Simulation summary

PBE+D3(BJ) predicts that Mo$_2$NbSe$_8$W [P3m1] has a DOS near E$_F$ (about ±0.4 eV) of 0.218 states/eV per atom.
DFT-PBEsol gives AlCu [P4/nmm] (at the lattice parameters of NiCu) a DOS near E$_F$ (about ±0.2 eV) of 0.340 states/eV per atom and a mean magnitude of the group velocity on the Fermi surface of 8.310 10⁵ m/s.
RPBE predicts that lonsdaleite (carbon) has a volume per atom of 5.8 Å3/atom. Experiment gives C (P63/mmc) a volume of 5.56 Å³/atom (diffraction).
MACE-MPA-0 (machine-learned potential) gives B$_2$FeNi [Amm2] (+2% [010] uniaxial strain, lateral dimensions fixed) an E$_{strained}$ − E$_{unstrained}$ of 2.949 meV per atom and a stress along the uniaxial loading direction (positive for tension) of 5.795 GPa.
WC gives ordered Sc$_{0.5}$In$_{0.5}$N [R$\bar{3}$m] a wavenumber of the lowest-lying optical phonon at the Brillouin zone centre (negative if imaginary) of 134.0 cm-1.
GFN1-xTB (tight binding) gives As$_2$Ga$_4$NP [R3m] a volume per atom of 20.8 Å3/atom.
SevenNet-0 (machine-learned potential) gives CHf$_2$O$_5$Zr$_4$ [P3m1] a volume per atom of 12.4 Å3/atom.
DFT-PBEsol gives ordered Ba$_{0.5}$Ca$_{0.5}$TiO$_3$ [Imm2] a length of lattice vector a of 5.559 Å, a unit-cell edge length b of 7.802 Å, a cell length c of 5.648 Å, a D$_{calc}$ of 5.005 g/cm³, an avg. NN distance r$_{NN}$ of 2.020 Å and a shortest center-to-vertex distance in the O coordination polyhedron of 1.861 Å.
DFT (r2SCAN) gives TaW [P2/m] (-0.5% uniaxial strain along [100]) a length of lattice vector a of 2.800 Å, a unit-cell edge length b of 4.575 Å, a cell length c of 10.51 Å, a D$_{calc}$ of 18.05 g/cm³, an avg. NN distance r$_{NN}$ of 2.752 Å and a shortest center-to-vertex distance in the Ta coordination polyhedron of 2.743 Å.
DFT-PBEsol gives CGeLi$_4$O$_6$ [C2] (P = 12 GPa) an average electron effective mass of 1.47 mₑ.
HSE06@PBE gives ordered Al$_{0.5}$Ga$_{0.5}$Sb [P3m1] a calculated minimum direct band gap of 0.730 eV.
PBE+D3(BJ) gives NbS$_3$TeW [P3m1] (+1.5% equibiaxial strain in (0001)) a length of lattice vector a of 3.276 Å, a cell length c of 12.60 Å, a D$_{calc}$ of 7.096 g/cm³, an avg. NN distance r$_{NN}$ of 2.494 Å, a shortest center-to-vertex distance in the Te coordination polyhedron of 2.813 Å and a distance from tellurium to the furthest atom in its first coordination sphere of 2.813 Å.